Calculated properties

compound, symmetry, theory, remark, result, measured
Sr3Zr2O7, I4/mmm, HSE06, -, calculated band gap 4.8 eV, -
orthorhombic ErMnO3, -, HSE06, 4f levels left out, calculated band gap 2.9 eV, "ErMnO3 (P63cm): optical gap = 1.35 eV (powder, absorption edge)"
Fe2NiGa, P4/nmm, r2SCAN, -, shear modulus 67 GPa; Young's modulus 178 GPa, -
Hf5NbC6, C2/m, isotropic Eliashberg theory in r2SCAN, -, superconducting temperature by isotropic Eliashberg theory in r2SCAN 0.1 K, -